Compound & Space group & Case & Functional & Remark & Result & experiment \\
\hline
HfTiTa2Si8 & Cm & - & optB88-vdW & doubtful: it includes the strain energy of another functional's geometry & energy of mixing from TiTaSi4 and HfTaSi4 in the C2/m structure 1.377 meV/atom & - \\
NbW2CN2 & C2 & neutral W vacancy, 24-atom cell & PBEsol & - & mean outward shift of the defect site's first shell of neighbours 0.111 Å; largest shift of a host atom 0.138 Å & - \\
ordered Zr₁.₅Ti₀.₅N(010) slab & No. 38 & 7.7 Å slab & MACE-MPA-0 (machine-learned potential) & - & surface energy 1.99 J/m2 & - \\
L12 Ni₃Fe(111) slab & - & 6.1 Å slab & PBE & - & net moment 1.27 μB/atom & - \\
Hf₆Al₂CN & No. 12 & - & r2SCAN & - & density of states within about 0.4 eV of the Fermi level 0.479 states/eV per atom; energy of mixing from Hf3AlN and Hf3AlC in the Cmcm structure 0.737 meV/atom & - \\
ordered Ge₂.₅Si₀.₅N₄ & No. 82 & - & PBEsol & - & lattice constant a 6.798 Å; lattice constant c 6.741 Å & - \\
NbMnP & No. 62 & - & PBE & - & lattice constant a 6.167 Å; lattice constant b 3.575 Å; lattice constant c 7.149 Å; density 7.534 g/cm³; mean distance to the nearest neighbour 2.393 Å; shortest distance between two atoms 2.293 Å & a = 6.182, b = 3.557, c = 7.219 Å (single crystal, 293 K, single-crystal X-ray diffraction, on the paper's own axes) \\
AuAlS₃ & No. 9 & - & HSE06@PBE & - & computed smallest direct gap 1.319 eV & - \\
SrCuSb(112̄0) slab & No. 194 & 6.7 Å slab & r2SCAN & - & electron affinity 3.34 eV & - \\
α-AuTi₃(111) slab & - & 11.6 Å slab & EAM (force field) & - & surface energy 1.12 J/m2 & - \\
stannite-type copper manganese tin sulfide & - & - & PBE & - & lattice constant a 5.513 Å; lattice constant c 10.89 Å & a = 5.548 Å (tetragonal) \\
GeSiC & No. 12 & - & PBE & - & energy of formation 0.38 eV/atom & - \\